MoCo2NiSi5 (Cm), -0.5% uniaxial strain along [001] | GFN1-xTB (tight binding) | atomic volume: 14.8 A^3/atom
A15 Nb$_{3}$Al, at a pressure of 4.5 GPa | HSE06 | atomic volume: 16.8 A^3/atom
SrMoTeO$_{6}$ (No. 149) | MS-PBEl | atomic volume: 15.3 A^3/atom
Rb$_{2}$AgRuF$_{6}$ (No. 225) | SevenNet-l3i5 (machine-learned potential) | atomic volume: 17.7 A^3/atom
Gd$_{3}$S$_{2}$F$_{4}$ (No. 139), uniaxially strained by +1.5% along [001] | PET-OMat-S (machine-learned potential) | atomic volume: 17.1 A^3/atom
InGaZnO$_{4}$ (No. 160), (11$\bar{2}$0) biaxial strain, ε = -3% | BLYP | atomic volume: 12.3 A^3/atom
CoAg (No. 166), at a pressure of 4 GPa | EAM (force field) | atomic volume: 13.9 A^3/atom
Cd$_{4}$SnS$_{5}$ (No. 139) | PBEsol | atomic volume: 20.5 A^3/atom
Cu$_{2}$ZnHfSe$_{3}$Te (No. 8) | PBEsol | atomic volume: 22.1 A^3/atom
beta-TeO$_{2}$, at a pressure of 6 GPa | rev-vdW-DF2 | atomic volume: 13.7 A^3/atom [experiment: TeO2 (Pbca) at ambient pressure: volume = 15.36 Å³/atom (diffraction)]
vacancy-ordered double perovskite PtRb₂Cl₆ | r2SCAN+D3(BJ)-ATM | atomic volume: 26.8 A^3/atom [experiment: volume = 26.81 Å³/atom (diffraction)]
CuO2F (C2221) | rev-vdW-DF2 | atomic volume: 10.7 A^3/atom
PtAgCuAl (No. 47), (001) biaxial strain, ε = +0.8% | PBEsol | atomic volume: 14.3 A^3/atom
BaGe3O4 (P-62c) | r2SCAN | atomic volume: 17.0 A^3/atom
LaPdAs (P-6m2) | LDA | atomic volume: 21.3 A^3/atom
reidite (ZrSiO4) (I41/a), +1.5% biaxial strain in the (110) plane | rigid-ion Morse (force field) | atomic volume: 10.1 A^3/atom [experiment: unstrained ZrSiO4 (I41/a): volume = 10.09 Å³/atom (diffraction)]
ScPd$_{5}$Sb (No. 123) | HSE06 | atomic volume: 17.1 A^3/atom
Rh3Cu7 (Cm) | PBEsol | atomic volume: 12.1 A^3/atom
SSeSn₄Te₂ (Cmmm) | vdW-DF-cx | atomic volume: 29.4 A^3/atom
MgHf$_{3}$N$_{4}$ (No. 139), uniaxially strained by +2.25% along [001] | r2SCAN | atomic volume: 11.3 A^3/atom
Ni2CuIn5 (Imm2), at 8 GPa | PET-OMAD-S (machine-learned potential) | atomic volume: 17.5 A^3/atom
Kr (No. 225), at a pressure of 8 GPa | rev-vdW-DF2 | atomic volume: 28.4 A^3/atom
C$_{8}$H$_{20}$AuF$_{6}$N$_{4}$P (No. 12), at a pressure of 3 GPa | r2SCAN+D3(BJ) | atomic volume: 7.9 A^3/atom [experiment: C8H20AuF6N4P (C2/m) at ambient pressure: volume = 9.40 Å³/atom (90 K, diffraction)]
Hf$_{3}$SiC (No. 63), (001) biaxial strain, ε = -0.8% | r2SCAN | atomic volume: 16.2 A^3/atom
moncheite (PtTe$_{2}$) | OFR2 | atomic volume: 24.7 A^3/atom [experiment: volume = 24.43 Å³/atom (diffraction)]
NaInBiH (No. 186) | PBEsol | atomic volume: 25.4 A^3/atom
AgAl$_{2}$AsSe$_{2}$ (No. 119) | MS0 | atomic volume: 24.1 A^3/atom
In$_{2}$Ga$_{3}$N$_{2}$Sb$_{3}$ (No. 160) | r2SCAN | atomic volume: 23.4 A^3/atom
Ta$_{3}$O$_{8}$ (No. 51), uniaxially strained by -1.5% along [010] | r2SCAN | atomic volume: 13.3 A^3/atom [experiment: unstrained Ta3O8 (Pmma): volume = 13.02 Å³/atom (diffraction)]
SnSi$_{3}$O$_{8}$ (No. 71), uniaxially strained by -0.75% along [100] | MACE-MPA-0 (machine-learned potential) | atomic volume: 9.2 A^3/atom
RuAl$_{3}$ (No. 194) | r2SCAN | atomic volume: 15.2 A^3/atom
Hf$_{2}$Pt$_{2}$S$_{3}$Se$_{5}$ (No. 156), uniaxially strained by +2% along [1$\bar{1}$00] | rev-vdW-DF2 | atomic volume: 22.5 A^3/atom